As2 Nb1 Ta1 (Pmm2) by optB88-vdW -> heat of formation -0.54 eV per atom
Si3 Sn5 (Cm) by r2SCAN -> cell parameter a 16.14 Å, lattice constant b 4.327 Å, c 7.508 Å, mass density 4.842 g/cm^3, average distance from each atom to its closest neighbor 2.631 Å, lattice angle β of the conventional cell 117.6 °
Mo1 Nb2 O8 W1 (Cmm2) by PBE -> density of states within about 0.4 eV of the Fermi energy 0.400 states/eV per atom
Ge6 S1 Se2 Te3 (C2/m) by PBE -> shortest Se nearest-neighbour distance 2.843 Å, longest Se–neighbour distance in the first coordination sphere 2.853 Å
α-Li2O, +3.6% biaxial strain in the (001) plane, other dimensions held by PBE0@PBE -> calculated energy gap 6.98 eV; vs measured: unstrained Li2O (Fm-3m): band gap 8.0 eV
Bi1 Nb1 O6 Pb2 (P4/mmm) by PBEsol -> V/N 15.0 Å³/atom
Cl12 In1 K4 Ta1 (R-3m), +1.5% biaxial strain in the (0001) plane by PET-OMAD-S+D3(BJ) (machine-learned potential) -> strain energy E_s 1.203 meV/atom, average in-plane stress (tensile positive) 0.471 GPa
Ge5 Si1 (P3m1) by MACE-MPA-0 (machine-learned potential) -> V/N 22.8 Å³/atom
Ag1 Al4 Ir2 Ni1 (Cmmm) by PBEsol -> heat of formation -0.63 eV per atom
SiGe (I-4m2), -2.4% biaxial strain in the (001) plane by RPBE -> lowest zone-center optical phonon frequency (negative if imaginary) 82.24 cm⁻¹
Al1 In1 N2 (P3m1), +2% biaxial strain in the (0001) plane by LDA -> lowest zone-center optical phonon frequency (negative if imaginary) 151.1 cm⁻¹
Si1 V1 (Cmmm), on the lattice of TiSi by LDA+SOC -> density of states within about 0.2 eV of the Fermi energy 1.032 states/eV per atom
alpha-PbO2-type GeO2 by rigid-ion Morse (force field) -> V/N 9.3 Å³/atom; vs measured: GeO2 (P42/mnm): volume 9.26 Å³/atom (diffraction)
C3 Nb4 Ta2 (C2/m), C2/m order with 50% unlike pairs by r2SCAN -> cell parameter a 11.31 Å, lattice constant b 3.127 Å, c 7.348 Å, mass density 10.13 g/cm^3, average distance from each atom to its closest neighbor 2.192 Å, lattice angle β of the conventional cell 103.9 °
C6 Mo5 W1 (Amm2), -1.5% uniaxial strain along [001] by PBE+SOC -> density of states within about 0.4 eV of the Fermi energy 0.213 states/eV per atom
orthorhombic tridymite (SiO2) (C2221) by SevenNet-0+D3(BJ) (machine-learned potential) -> V/N 14.6 Å³/atom; vs measured: volume 15.08 Å³/atom (diffraction)